When GeO2 (P42/mnm) is measured, the band gap is 4.6 eV (rutile, single crystal, spectroscopic ellipsometry). When rutile GeO$_{2}$ in P4$_{2}$/mnm is calculated with hybrid DFT (HSE06), the calculated band gap is 3.74 eV. When KLiPbO$_{2}$ in C2/m is calculated with r2SCAN+rVV10, the in-plane electron mass is 0.76 m0, the electron density-of-states effective mass is 1.1 m0, the effective density of states in the conduction band at room temperature is 2.9e+19 per cm³, the gap to the next-higher conduction band is 0.86 eV, the effective mass of a hole (m*$_{h}$) is 2.5 m0 and the in-plane hole effective mass is 4.1 m0. When CuZnAuF$_{6}$ in C2/c is calculated with DFT (r2SCAN), the m*$_{h}$,b is 32 m0 and the hole mass along an axis tilted 6° from [101] is 45 m0. When BaAu5Ge2 in Immm is calculated with DFT (r2SCAN), the EFG V$_{zz}$ (Ba) is -3.62 ×10²¹ V/m², the (V$_{xx}$ − V$_{yy}$)/V$_{zz}$ at the Ba site is 0.96, the Ba quadrupolar coupling constant C$_{Q}$ (absolute value) is 20.6 MHz, the highest NQR transition frequency for Ba is 11.8 MHz, the EFG V$_{zz}$ (Ge) is 9.79 ×10²¹ V/m² and the (V$_{xx}$ − V$_{yy}$)/V$_{zz}$ at the Ge site is 0.71.